Simulation summary

Crystal	Symmetry	System	Method	Calculated band gap [eV]	measured
AlGa3O6	Cm	-	LDA	2.65	Al0.5Ga1.5O3 (alloy, monoclinic beta, C2/m): band gap 5.15 eV (film, XPS energy loss onset)
TiGeO4	Pmmm, no. 47	uniaxial strain ∥ [100]: +2%	GW (G0W0 from PBE)	2.65	-
Si2C	P3m1, no. 156	at p = 2 GPa	LDA	0.00	-
1T-NbTe2	P-3m1	+3% biaxial strain in the (0001) plane, other dimensions held	SCAN	0.00	unstrained NbTe2 (C2/m): band gap 0 eV (a metal, no gap)
CuNi3Zn4	I4/mmm, no. 139	under biaxial strain of -0.8% in the (001) plane	r²SCAN	0.00	-
double perovskite Ba2MgWO6	-	-	HSE06@PBE	4.68	-
Pb2SSe	R-3m, no. 166	uniaxial strain ∥ [1-100]: -1%	GLLB-SC	1.01	unstrained PbS0.5Se0.5 (alloy, Fm-3m): band gap 0.33 eV (300 K)
ZnGeBr6	-	sheet, on the lattice of CdGeBr6	PBEsol	1.54	-
Ta2WN3	P-6, no. 174	-	PW91	0.00	-
Ta2TiMoS8	Pmm2, no. 25	under biaxial strain of +1% in the (010) plane	optB88-vdW	0.00	-
baddeleyite-type NbNO	P21/c, no. 14	under biaxial strain of +1.5% in the (001) plane	HSE06@PBE	3.01	NbNO (P21/c): band gap 2.1 eV (film)
InGa3TeSe3	P3m1, no. 156	[1-100]–[11-20] shear strain: +1.2%	PBEsol+D3(BJ)	0.17	-